HfPd8 (No. 139); DFT (PBEsol); density of states within about 0.2 eV of the Fermi energy: 0.941 states/eV per atom
Fe2Pt (P-3m1), at 20 GPa; r2SCAN meta-GGA; density of states within about 0.2 eV of the Fermi energy: 0.965 states/eV per atom; spin polarization near the Fermi level: -72.56 %; maximum local spin moment: 3.053 Bohr magnetons
γ-Ni, +1.5% equibiaxial strain in (110), other strain components zero; DFT-LDA; density of states within about 0.2 eV of the Fermi energy: 1.703 states/eV per atom; mean carrier speed at the Fermi energy: 2.793 10⁵ m/s; spin polarization near the Fermi level: -79.21 %; maximum local spin moment: 0.613 Bohr magnetons; magnetocrystalline anisotropy energy (MAE, easy axis positive): 0.016 meV atom⁻¹; MCA energy density (+ easy axis, − easy plane): 0.253 MJ/m³; vs observed: unstrained Ni (Fm-3m): ordered moment 0.6 μB (for Ni, reduced to saturation at 0 K); unstrained Ni (fcc, Fm-3m): magnetic anisotropy constant -0.0045 MJ/m³ (300 K)
AuZnGa2 (Cmcm), on the lattice of CuZnGa2; r2SCAN+SOC; density of states within about 0.2 eV of the Fermi energy: 0.221 states/eV per atom
Y3Si (R-3m); r2SCAN meta-GGA; density of states within about 0.2 eV of the Fermi energy: 1.709 states/eV per atom; mean carrier speed at the Fermi energy: 2.186 10⁵ m/s
Ca3Hg2As4 (No. 12); SOGGA; density of states within about 0.2 eV of the Fermi energy: 0.137 states/eV per atom
BaYFe2O5 (P4/mmm); HSE12s (remark: not the ground state); density of states within about 0.2 eV of the Fermi energy: 0.057 states/eV per atom; spin polarization near the Fermi level: -100 %; maximum local spin moment: 4.033 Bohr magnetons
HgCdSTe (No. 160), constrained to the HgZnSTe lattice; DFT (PBEsol); density of states within about 0.2 eV of the Fermi energy: 0.054 states/eV per atom
Mg4PtPd2Ag (R-3m); DFT (PBEsol); density of states within about 0.2 eV of the Fermi energy: 0.362 states/eV per atom
CrSi (No. 19); TM; density of states within about 0.2 eV of the Fermi energy: 1.031 states/eV per atom
AuNi2InSn4 (P-3m1), +1% biaxial strain in the (11-20) plane; r2SCAN meta-GGA; density of states within about 0.2 eV of the Fermi energy: 0.406 states/eV per atom; E_strained − E_unstrained: 1.792 meV atom⁻¹; mean in-plane stress σ∥ (positive = tensile): 1.381 GPa
Au6InAl (No. 123); r2SCAN meta-GGA; density of states within about 0.2 eV of the Fermi energy: 0.302 states/eV per atom